Calculated properties

Crystal  Symmetry  System  Theory  Remark  Result  measured
Hf3GeN  Cmcm  biaxially strained by +1.6% in the (100) plane  r2SCAN  -  length of lattice vector a 3.368 Å; b-axis length 11.21 Å; lattice constant c 8.626 Å; density 12.69 g cm⁻³; mean distance to the closest neighbouring atom 2.351 Å; shortest center-to-vertex distance in the N coordination polyhedron 2.239 Å  -
PbSi5Ge6  P3m1  under an applied pressure of 1.5 GPa  HSE06  -  theoretical band gap 0.00 eV  -
sodium tantalum oxide  Cmmm  -  AM05  -  hole conductivity effective mass (directional harmonic mean) 2.086 m_0  -
ordered Mg0.25Hg0.75Te  P-43m  -  MACE-MPA-0 (machine-learned potential)  -  G_VRH 14.02 GPa; Hill-averaged Young's modulus 37.28 GPa; c11 47.64 GPa; c12 30.76 GPa; c44 19.70 GPa; VRH Poisson's ratio 0.329  -
Al2In2SbTe3  Imm2  -  MS-PBEl  -  DOS near E_F (about ±0.2 eV) 0.334 states/eV per atom  -
B1-molybdenum mononitride  Fm-3m  -  SevenNet-0 (machine-learned potential)  -  volume per atom 10.3 Å³/atom  MoN (P63mc): volume 10.01 Å³/atom (diffraction)
C4H4Br2HgN2  C2/c  -  rVV10  -  G_VRH 4.29 GPa; Hill-averaged Young's modulus 11.87 GPa; VRH Poisson's ratio 0.383; polycrystalline P-wave velocity 2.407 km/s; aggregate shear-wave velocity V_S 1.049 km/s  -
CsCl-type MnNi  -  -  PBEsol  without LO-TO splitting  highest optical phonon frequency at Γ 257 cm⁻¹  -
YRh2P2  P4/nmm  -  SCAN  -  DOS near E_F (about ±0.2 eV) 0.460 states/eV per atom  -
La4Zn3  R-3  -  PBEsol  -  minimum optical phonon frequency ω_min at the Γ point (imaginary modes negative) -37.34 cm⁻¹  -
MgBe4SSe4  R3m  +2% biaxial strain in the (10-10) plane  PET-OMAD-S (machine-learned potential)  -  volume per atom 18.4 Å³/atom  -
MgMnCoPt  F-43m  with the lattice vectors of MgMnRhPt  PBEsol  -  c12 86.64 GPa; c44 79.91 GPa; maximum local spin moment 3.319 μB; VRH Poisson's ratio 0.290; polycrystalline P-wave velocity 4.191 km/s; aggregate shear-wave velocity V_S 2.277 km/s  -